At the r2SCAN level, Hf2Ni9Ga (space group P4/mmm) shows a shear modulus of 93.8 GPa, a Young's modulus of 243 GPa, a Poisson ratio of 0.30, a density of 10.9 g/cm³, a hydrostatic bulk modulus of 200 GPa and a universal anisotropy index of 0.60.

According to r2SCAN, FeW₄V₅ (space group P4/mmm, #123) has a shear modulus of 82.1 GPa, a Young's modulus of 220 GPa, a Poisson ratio of 0.34, a density of 12.3 g/cm³, a hydrostatic bulk modulus of 227 GPa and a universal anisotropy index of 0.41.

At the r2SCAN level, Tl₂PdEu (space group Cmcm, #63) shows a shear modulus of 13.0 GPa, a Young's modulus of 36.2 GPa, a Poisson ratio of 0.39, a density of 11.1 g/cm³, a hydrostatic bulk modulus of 51.7 GPa and a universal anisotropy index of 6.6.

According to r2SCAN, YFeBN (space group P4/nmm) has a shear modulus of 101 GPa, a Young's modulus of 252 GPa, a Poisson ratio of 0.25, a density of 6.09 g/cm³, a hydrostatic bulk modulus of 169 GPa and a universal anisotropy index of 1.3.

According to r2SCAN+rVV10, C₈H₈CuN₆O₄ (space group P2₁/c, #14) has a shear modulus of 7.5 GPa, a Young's modulus of 19.7 GPa, a Poisson ratio of 0.32, a density of 1.98 g/cm³, a hydrostatic bulk modulus of 17.0 GPa and a universal anisotropy index of 2.6.

At the r2SCAN level, Cr₂Nb (space group P6₃/mmc, #194) shows a shear modulus of 64.2 GPa, a Young's modulus of 177 GPa, a Poisson ratio of 0.37, a density of 7.88 g/cm³, a hydrostatic bulk modulus of 234 GPa and a universal anisotropy index of 0.18. In experiments on it, the density is 7.6 g/cm³ (C14). In experiments on Cr2Nb (Laves, Fd-3m), the Young's modulus is 220 GPa (298 K, approximate value). In experiments on Cr2Nb (Fd-3m), the shear modulus is 79.6 GPa (experiment quoted from Chu et al. 1995), the Poisson's ratio is 0.34 (experiment quoted from Chu et al. 1995) and the bulk modulus is 229.4 GPa (experiment quoted from Chu et al. 1995).

At the r2SCAN level, Sn₆Ru₃Ba (space group Cmcm, #63) shows a shear modulus of 35.8 GPa, a Young's modulus of 92.2 GPa, a Poisson ratio of 0.29, a density of 8.00 g/cm³, a hydrostatic bulk modulus of 72.6 GPa and a universal anisotropy index of 1.3.

At the r2SCAN+rVV10 level, Cs6InAs3 (space group P21/m) shows a shear modulus of 9.8 GPa, a Young's modulus of 24.8 GPa, a Poisson ratio of 0.26, a density of 4.84 g/cm³, a hydrostatic bulk modulus of 17.5 GPa and a universal anisotropy index of 0.32.

At the r2SCAN level, AlPt₃Ca₂ (space group R-3m, #166) shows a shear modulus of 56.7 GPa, a Young's modulus of 148 GPa, a Poisson ratio of 0.30, a density of 10.4 g/cm³, a hydrostatic bulk modulus of 125 GPa and a universal anisotropy index of 0.79.

At the r2SCAN level, Nb₂ZrC₂ (space group Immm, #71) shows a shear modulus of 135 GPa, a Young's modulus of 332 GPa, a Poisson ratio of 0.23, a density of 7.06 g/cm³, a hydrostatic bulk modulus of 201 GPa and a universal anisotropy index of 0.51.

At the r2SCAN level, Co₄Fe₅ (space group I4/mmm, #139) shows a shear modulus of 110 GPa, a Young's modulus of 279 GPa, a Poisson ratio of 0.27, a density of 8.33 g/cm³, a hydrostatic bulk modulus of 199 GPa and a universal anisotropy index of 0.63.

At the r2SCAN+rVV10 level, Ca5Al2Sb6 (space group Pbam) shows a shear modulus of 27.7 GPa, a Young's modulus of 68.9 GPa, a Poisson ratio of 0.24, a density of 4.35 g/cm³, a hydrostatic bulk modulus of 44.4 GPa and a universal anisotropy index of 0.14. When Ca5Al2Sb6 (Pbam) is measured, the shear modulus is 24.8 GPa (polycrystal, 300 K, ultrasonic sound velocities), the density is 4.26 g/cm³ (Ca5Ga2As6 type, single crystal, directly measured density, not X-ray) and the bulk modulus is 39.4 GPa (speed of sound).

According to r2SCAN, NbLi₂O₃ (space group Immm, #71) has a shear modulus of 101 GPa, a Young's modulus of 247 GPa, a Poisson ratio of 0.22, a density of 4.69 g/cm³, a hydrostatic bulk modulus of 138 GPa and a universal anisotropy index of 0.89.

At the r2SCAN+rVV10 level, PSe (space group P2₁/c, #14) shows a shear modulus of 7.6 GPa, a Young's modulus of 19.3 GPa, a Poisson ratio of 0.27, a density of 3.46 g/cm³, a hydrostatic bulk modulus of 11.9 GPa and a universal anisotropy index of 2.6.

At the r2SCAN level, V4W3Mo4 (space group I4/mmm) shows a shear modulus of 97.8 GPa, a Young's modulus of 260 GPa, a Poisson ratio of 0.33, a density of 11.6 g/cm³, a hydrostatic bulk modulus of 256 GPa and a universal anisotropy index of 0.58.

At the r2SCAN level, PtNiNbTa (space group P4mm, #99) shows a shear modulus of 79.4 GPa, a Young's modulus of 213 GPa, a Poisson ratio of 0.34, a density of 14.1 g/cm³, a hydrostatic bulk modulus of 226 GPa and a universal anisotropy index of 1.0.